Nb2V2CN3 (space group Cm)
functional: DFT (PBE)
V/N: 10.1 Å³ per atom

Mg2TiGeO6 (space group R3)
functional: RPBE
remark: doubtful
directionally averaged hole effective mass (harmonic mean): 4.508 m_0

Li2Zr2MnF14 (space group C2/m)
functional: PBE+U
a-axis lattice constant: 8.765 Å
b-axis lattice constant: 6.887 Å
lattice parameter c: 8.707 Å
cell angle beta (conventional cell): 91.60 deg

infinite-layer CaCoO2 (space group P4/mmm)
functional: vdW-DF-cx
V/N: 11.2 Å³ per atom

antifluorite Li2O, under biaxial strain of -2% in the (111) plane
functional: LAK
remark: doubtful: the cell isn't fully relaxed
V/N: 7.7 Å³ per atom
experiment: unstrained Li2O (Fm-3m): volume 8.19 Å³/atom (diffraction)

MnO2 (space group Fd-3m)
functional: r2SCAN meta-GGA
maximum spin magnetic moment on a single atom: 2.960 μ_B
experiment: MnO2 (P42/mnm): ordered moment 2.34 μB (for Mn)

Cd2FeClBr5 (space group P3m1), -2.25% biaxial strain in the (0001) plane
functional: rVV10
magnetic moment per atom: 0.44 μB per atom

B2 NiAl
functional: DFT-LDA
a-axis lattice constant: 2.836 Å
ρ: 6.234 g cm⁻³
mean nearest-neighbour distance: 2.456 Å
experiment: a = 2.881 Å (B2), density 5.9 g/cm³ (B2)

ordered Mg0.75Zn0.25O (space group Pm-3m)
functional: DFT (PBEsol)
remark: doubtful: it includes the strain energy of another functional's geometry
energy relative to the P3m1 phase: -78.78 meV atom⁻¹

NiAl2 (space group Fm-3m), with the lattice vectors of RhAl2
functional: MACE-MPA-0 (machine-learned potential)
lowest optical-branch frequency at the BZ center (negative for an imaginary mode): 195.3 1/cm

inverse spinel Mg2TiO4 (space group Imma)
functional: DFT (PBE)
V/N: 11.0 Å³ per atom

CuBiF4 (space group R-3m), at 10 GPa
functional: r2SCAN meta-GGA
a-axis lattice constant: 3.995 Å
lattice parameter c: 16.41 Å
ρ: 7.653 g cm⁻³
mean nearest-neighbour distance: 2.187 Å
shortest center-to-vertex distance in the Cu coordination polyhedron: 2.172 Å
d_max from Cu to its first coordination shell: 2.367 Å

orthorhombic Co2P, biaxially strained by +2.4% in the (100) plane, cell otherwise fixed
functional: PET-OMat-S (machine-learned potential)
ΔE vs. the undeformed cell: 17.53 meV atom⁻¹
average in-plane normal stress (+ tensile, − compressive): 10.27 GPa

Pd3NiSi4 (space group R3)
functional: MACE-MPA-0 (machine-learned potential)
formation energy from the elements: -0.39 eV per atom

In2GaAl3Sb6 (space group P3m1)
functional: r2SCAN meta-GGA
remark: without LO-TO splitting
highest Γ-point phonon frequency: 324 1/cm

K4SnS4 (space group P-43m), under biaxial strain of -0.75% in the (001) plane
functional: PBEsol+D3(BJ)
V/N: 27.5 Å³ per atom

wurtzite BAs, biaxially strained by +2% in the (0001) plane, cell otherwise fixed
functional: GW (G0W0 from PBE)
calculated smallest direct gap: 2.372 eV
experiment: unstrained BAs (F-43m): smallest direct gap 4.12 eV (298 K, ellipsometry)

Ti4Co7Ge6 (space group Im-3m), at 6 GPa
functional: r2SCAN meta-GGA
electronic DOS in a window of about ±0.4 eV centered on the Fermi energy: 0.512 states/eV per atom

HfMn6Sn6 (space group P6/mmm), under biaxial strain of -0.75% in the (0001) plane
functional: PET-OMat-S (machine-learned potential)
ΔE vs. the undeformed cell: 1.438 meV atom⁻¹
average in-plane normal stress (+ tensile, − compressive): -1.780 GPa

TiNbSi2 (space group Immm), uniaxial strain ε = -2.4% along [010]
functional: DFT (PBEsol)
V/N: 14.7 Å³ per atom

CdZn5S6 (space group R3m), uniaxial strain ε = -1% along [0001]
functional: DFT (PBEsol)
a-axis lattice constant: 3.844 Å
lattice parameter c: 56.27 Å
ρ: 4.370 g cm⁻³
mean nearest-neighbour distance: 2.325 Å
shortest center-to-vertex distance in the Cd coordination polyhedron: 2.461 Å
d_max from Cd to its first coordination shell: 2.497 Å

CdI2-type HfS2, under biaxial strain of +1.6% in the (0001) plane
functional: PBE+D3(BJ)
a-axis lattice constant: 3.656 Å
lattice parameter c: 5.719 Å
ρ: 6.087 g cm⁻³
mean nearest-neighbour distance: 2.548 Å
shortest center-to-vertex distance in the Hf coordination polyhedron: 2.548 Å
d_max from Hf to its first coordination shell: 2.548 Å
experiment: unstrained HfS2 (hexagonal, P-3m1): a = 3.64, c = 5.84 Å, density 6 g/cm³

InGaSe3, atomically thin sheet, uniaxial ΔL/L_0 = +1% along the in-plane direction orthogonal to a shortest lattice vector
functional: DFT (PBEsol)
remark: doubtful
E_vac − E_CBM: 5.74 eV

Bi2TiAlO6 (space group Amm2), +2% uniaxial deformation along [010], cell otherwise fixed
functional: DFT (PBEsol)
electronic DOS in a window of about ±0.2 eV centered on the Fermi energy: 0.348 states/eV per atom
spin polarization near the Fermi level: 42.58 %
maximum spin magnetic moment on a single atom: 0.397 μ_B
ΔE vs. the undeformed cell: 2.846 meV atom⁻¹
uniaxial stress (tension positive): 4.506 GPa

MgZnGe2O6 (space group R3), with the lattice vectors of MgZnSn2O6
functional: HSE03
calculated band gap: 2.97 eV

Sn6O (space group P-31m), at a pressure of 2 GPa
functional: SevenNet-0 (machine-learned potential)
V/N: 22.7 Å³ per atom

InGaAlN3 (space group P3m1)
functional: PET-MAD-S 1.6+D3(BJ) (machine-learned potential)
c44: 70.30 GPa
Poisson's ratio from the Hill-averaged bulk and shear moduli: 0.291
empirically predicted hardness H_V: 13.20 GPa
longitudinal sound velocity v_l (polycrystalline): 7.214 km/s
speed of sound (shear waves, polycrystal): 3.914 km/s
Debye temperature (elastic): 563.3 K

ordered TlCl0.5I0.5, atomically thin sheet, isotropic in-plane strain of +3%
functional: DFT (PBE)
ΔE vs. the undeformed cell: 7.031 meV atom⁻¹
avg. in-plane σ_2D (tension > 0): 0.603 N/m

K2SrC2O6 (space group R-3m)
functional: r2SCAN meta-GGA
remark: doubtful
directionally averaged hole effective mass (harmonic mean): 2.548 m_0

TaWCSi (space group R3m), under biaxial strain of +2% in the (0001) plane
functional: DFT (PBE)
calculated band gap: 0.00 eV

SrC2N2S2 (space group C2/c), under biaxial strain of -2% in the (001) plane
functional: DFT (PBEsol)
directionally averaged hole effective mass (harmonic mean): 1.786 m_0
ΔE vs. the undeformed cell: 2.927 meV atom⁻¹
average in-plane normal stress (+ tensile, − compressive): -1.179 GPa

calcite-type GaBO3 (space group R-3c)
functional: DFT-LDA
calculated band gap: 4.24 eV